Calculations on tetragonal Tc4LaCaSi4 (#123) with PBEsol, at 300 K with vibrations yield a vibrationally corrected PBEsol equilibrium volume at 300 K of 17.57 Å³ per atom.
With PBEsol, at 300 K with vibrations, we obtain for tetragonal Ru2SrP2 (#139) a vibrationally corrected PBEsol equilibrium volume at 300 K of 17.93 Å³ per atom.
With PBEsol, at 300 K with vibrations, we obtain for orthorhombic La7Ge2As5 (#65) a vibrationally corrected PBEsol equilibrium volume at 300 K of 28.36 Å³ per atom.
Calculations on NbBe2B2 (I4/mmm) with PBEsol, at 300 K with vibrations yield a vibrationally corrected PBEsol equilibrium volume at 300 K of 8.66 Å³ per atom.
With PBEsol, at 300 K with vibrations, we obtain for AlMoB MAB phase (#63) a vibrationally corrected PBEsol equilibrium volume at 300 K of 11.58 Å³ per atom. In experiments on it, the volume is 11.61 Å³/atom (diffraction).
Calculations on orthorhombic BaB2C6 (#42) with PBEsol, at 300 K with vibrations yield a vibrationally corrected PBEsol equilibrium volume at 300 K of 13.36 Å³ per atom.
Calculations on hexagonal Nb2Zr3Ge3B (#193) with PBEsol, at 300 K with vibrations yield a vibrationally corrected PBEsol equilibrium volume at 300 K of 16.51 Å³ per atom.
With PBEsol, at 300 K with vibrations, we obtain for NiAs-type PbNi a vibrationally corrected PBEsol equilibrium volume at 300 K of 18.58 Å³ per atom.
Calculations on tetragonal WTa2B2 (#127) with PBEsol, at 300 K with vibrations yield a vibrationally corrected PBEsol equilibrium volume at 300 K of 12.09 Å³ per atom.
Calculations on hexagonal barium disilicide (#194) with PBEsol, at 300 K with vibrations yield a vibrationally corrected PBEsol equilibrium volume at 300 K of 24.64 Å³ per atom. In experiments on BaSi2 (P-3m1), the volume is 25.20 Å³/atom (diffraction).
With PBEsol, at 300 K with vibrations, we obtain for monoclinic Zn3Mg2Si4As9 (#5) a vibrationally corrected PBEsol equilibrium volume at 300 K of 22.38 Å³ per atom.
With PBEsol, at 300 K with vibrations, we obtain for BaAu4Cd2 (Pnnm) a vibrationally corrected PBEsol equilibrium volume at 300 K of 22.30 Å³ per atom.
Calculations on trigonal GaZnCu2 (#164) with PBEsol, at 300 K with vibrations yield a vibrationally corrected PBEsol equilibrium volume at 300 K of 13.60 Å³ per atom.
Calculations on hexagonal CuTi5Sb3 (#193) with PBEsol, at 300 K with vibrations yield a vibrationally corrected PBEsol equilibrium volume at 300 K of 17.23 Å³ per atom.
With PBEsol, at 300 K with vibrations, we obtain for tetragonal Al4Ba (#139) a vibrationally corrected PBEsol equilibrium volume at 300 K of 23.29 Å³ per atom.
Calculations on Heusler MnRu2Sb with PBEsol, at 300 K with vibrations yield a vibrationally corrected PBEsol equilibrium volume at 300 K of 14.75 Å³ per atom.